Calculated properties

## InS (space group P63/mmc), sheet, 2 layers
vdW-DF-C09 results
theoretical lowest direct band-gap energy E_dir: 1.481 eV
lab value: bulk InS (orthorhombic, Pnnm): smallest direct gap = 2.58 eV (single crystal, 10 K, optical absorption)

## SrTiO3 (space group Pm), Bi substituting for Ti, 1 in 6
DFT-r2SCAN results
M_tot per cell: 1 Bohr magnetons
maximum local spin moment: 0.131 Bohr magnetons

## AlGa5P6 (space group Cm)
DFT-PBE results
volume: 21 Å³/atom

## AgCuIn2S4 (space group I-4), (100)-oriented surface, 8.4 Å thin film
DFT-r2SCAN results
IP: 5.2 eV